Calculated properties

We ran PET-OMat-S (machine-learned potential) on CoAg in Cmmm (remark: without LO-TO splitting) and found that its highest zone-center phonon frequency is 213 cm-1.
When orthorhombic PdAuSn8 in #21 (under biaxial strain of +2% in the (001) plane) is calculated with DFT (r2SCAN) (remark: doubtful: the k-mesh, or the interpolation on it, may be too coarse), the density of states within about 0.2 eV of the Fermi level is 0.420 states/eV per atom.
When trigonal CdSiAs2 in #156 (pressurized to 1 GPa) is calculated with DFT (PBEsol), the density of states within about 0.2 eV of the Fermi level is 0.362 states/eV per atom and the mean Fermi velocity is 4.148 10⁵ m/s.
When 1T-HfS2 (ε_biax = -3% in the (0001) plane, all other strains zero) is calculated with DFT (r2SCAN), the calculated smallest direct gap is 1.692 eV.
When InGa3N2As2 in Pm is calculated with MS2, the density of states within about 0.2 eV of the Fermi level is 0.105 states/eV per atom.
When Sn4SSeTe2 in P2/m is calculated with DFT (PBE), the formation energy is -0.3 eV/atom.
When trigonal WHfTe4 in #156 (pressurized to 6 GPa) is calculated with rev-vdW-DF2, the volume is 25 Å³/atom.
When tetragonal Nd2SbO2 in #139 (under biaxial strain of -2% in the (110) plane) is calculated with DFT (PBE), the lattice constant c is 13.44 Å. When unstrained Nd2SbO2 (I4/mmm) is measured, c = 13.555 Å (single crystal, 293 K, single-crystal X-ray diffraction).
When BaSrZr2O6 in Amm2 (+3.38% shear strain between [100] and [010]) is calculated with GW (G0W0 from PBE), the calculated smallest direct gap is 4.890 eV.
We ran WC on cubic SrZrO3 in #221 (in the SrTiO3 lattice) (remark: without LO-TO splitting) and found that its highest zone-center phonon frequency is 852 cm-1.
We ran DFT-LDA on trigonal WMoSSe3 in #156 (+2% axial strain along [11-20] at fixed cross-section) and found that its hole mass (harmonic mean over directions) is 0.775 m_e.
When La2ScInO6 in P21/c is calculated with MACE-MPA-0 (machine-learned potential), the shear modulus (Hill average) is 67.17 GPa and the Young's modulus (Hill average) is 175.3 GPa.
We ran DFT (PBE) on hexagonal MnSe in #194 (under biaxial strain of +1.2% in the (11-20) plane) (remark: not the ground state) and found that its net magnetic moment is 2.0 μB/atom.
We ran vdW-DF-C09 on NiAs-type TiS (ε_[11-20] = +1.5%, uniaxial) (remark: without LO-TO splitting) and found that its highest zone-center phonon frequency is 358 cm-1.
When NiAuIn in P63/mmc is calculated with DFT (r2SCAN), the density of states within about 0.2 eV of the Fermi level is 0.541 states/eV per atom.
We ran PET-MAD-S 1.6 (machine-learned potential) on α-WO3 in #129 (+3% axial strain along [110] at fixed cross-section) and found that its energy relative to the unstrained cell is 17.96 meV/atom and its uniaxial stress, positive in tension is 13.33 GPa.
We ran PET-OMAD-S (machine-learned potential) on AgAlTe2 in I-42d and found that its shear modulus (Hill average) is 16.35 GPa, its Young's modulus (Hill average) is 43.99 GPa, its elastic constant C11 is 62.77 GPa, its elastic constant C12 is 40.73 GPa, its elastic constant C13 is 40.57 GPa and its elastic constant C33 is 58.29 GPa.
When monoclinic PtPdFe2 in #12 is calculated with DFT (PBEsol), the net magnetic moment is 1.6 μB/atom.
When K6IrCrF12 in R-3m (at 8 GPa) is calculated with DFT-LDA, the largest spin moment on one atom is 2.670 μB.
When rhombohedral LuMnNi4In2 in #166 is calculated with PET-OMat-S (machine-learned potential), the lowest optical phonon at the zone centre (negative if imaginary) is 71.97 cm⁻¹.
When hexagonal SnHgSe2 in #187 (in the PbHgSe2 lattice) is calculated with PBE+D3(BJ), the mean distance to the nearest neighbour is 2.708 Å and the mean distance from the Sn site to its 3 nearest neighbours is 2.830 Å.
We ran DFT (PBE) on orthorhombic CdHgSSe in #25 and found that its volume is 28 Å³/atom.
We ran HSE06@PBE on rhombohedral Si5P6O25 in #148 (under biaxial strain of +2.4% in the (0001) plane) and found that its calculated smallest direct gap is 7.382 eV.
We ran DFT (r2SCAN) on a 2D sheet of VSe2 (ε_biax = +0.5% in plane) (remark: not the ground state; doubtful) and found that its work function is 5.4 eV.